First-principles data

Task: estimate the DFT-HSE06 result for monoclinic NaN₃.
Answer: theoretical smallest direct gap 5.848 eV and energy relative to the R-3m structure 0.02 meV/atom

Task: estimate the DFT-PBEsol result for In₃NAs₂ (space group P3m1, #156) (-2% (101̄0) biaxial strain).
Answer: density of states within about 0.2 eV of the Fermi level 0.116 states/eV per atom, energy relative to the unstrained cell 6.294 meV/atom and mean in-plane stress, positive in tension -2.156 GPa

Task: estimate the DFT-r2SCAN result for Y6C3Se2S (space group C2/m).
Answer: mean distance from S to its 6 nearest neighbours 2.869 Å and mean distance from Se to its 6 nearest neighbours 2.902 Å

Task: estimate the DFT-r2SCAN result for RbCsPb₂As₂ (space group C2/m, #12).
Answer: energy of formation -0.44 eV per atom

Task: estimate the DFT (LDA) result for BaVN₃ (space group Cmcm, #63) (remark: doubtful: it includes the strain energy of another functional's geometry).
Answer: energy of formation -1.15 eV per atom

Q: What does DFT-HSE06 give for ordered Ga₀.₈Al₀.₂Sb (space group I4̄, #82)?
A: The theoretical smallest direct gap is 1.030 eV.
In experiments on Ga0.8Al0.2Sb (alloy, F-43m), the band gap is 0.94 eV (300 K, cast ingot, p-type 8.6e17 to 2.8e18 cm-3, optical).

Q: What does DFT-r2SCAN give for ZrTi2VN4 (space group R3m)?
A: The volume is 9.9 Å³ per atom.

Task: estimate the DFT-r2SCAN result for Sr2AgAs (space group Fm-3m) (on the lattice of Ba2AgAs).
Answer: theoretical band gap 0.35 eV

Task: estimate the AM05 result for MoCr2Al (space group Fm-3m).
Answer: net moment 0.72 μB per atom

Q: What does DFT-r2SCAN give for In4P3As (space group P3m1) (+0.8% uniaxial strain along [0001])?
A: The theoretical smallest direct gap is 0.675 eV.

Q: What does DFT-PBEsol give for rocksalt ZrS (remark: without LO-TO splitting)?
A: The top optical phonon is 261 cm⁻¹.

Q: What does RPA@r2SCAN give for VPtAl (space group F4̄3m, #216)?
A: The energy of formation is -0.57 eV per atom.

Q: What does LDA (VWN) give for CaY₂InO (space group P4/mmm, #123)?
A: The density of states within about 0.2 eV of the Fermi level is 0.442 states/eV per atom.

Q: What does HISS give for TaGeSi (space group C2/m, #12)?
A: The theoretical band gap is 0.00 eV.
When TaGeSi (phase not stated) is measured, the band gap is 0 eV (metallic, no gap).

Q: What does MACE-MPA-0 (machine-learned potential) give for RbZnAs (space group P6̄m2, #187)?
A: The bulk modulus is 30 GPa.

Task: estimate the DFT-PBEsol result for La₂Rh₄Zn₅In (space group Cmmm, #65).
Answer: bulk modulus 120 GPa

Q: What does MACE-MPA-0 (machine-learned potential) give for LaAg2Pt3 (space group Cmmm)?
A: The volume is 19.9 Å³ per atom.

Q: What does PET-OMat-S (machine-learned potential) give for TaNiCu₂ (space group P4/mmm, #123)?
A: The energy of formation is 0.09 eV per atom.

Q: What does rVV10 give for bismuthinite (Bi₂S₃) (space group Pnma, #62)?
A: The volume is 26.0 Å³ per atom.
When it is measured, the volume is 25.11 Å³/atom (diffraction).

Task: estimate the DFT (LDA) result for Y₆AlGaC₂ (space group Fm3̄m, #225).
Answer: theoretical band gap 0.00 eV

Q: What does DFT-r2SCAN give for CoPt (space group Pmma) (remark: not the ground state)?
A: The volume is 13.4 Å³ per atom.
As measured, CoPt (P4/mmm) has a volume of 13.34 Å³/atom (diffraction).

Task: estimate the LAK result for Fr₂MnI₄Cl₂ (space group I4/mmm, #139) (remark: doubtful: it includes the strain energy of another functional's geometry).
Answer: energy of formation -1.39 eV per atom

Q: What does PET-OMAD-S (machine-learned potential) give for LaMo₂B₂N (space group I4/mmm, #139)?
A: The energy of formation is -0.48 eV per atom.

Task: estimate the DFT-HSE06 result for Mg₂LaTaO₆ (space group R3̄, #148).
Answer: theoretical smallest direct gap 5.973 eV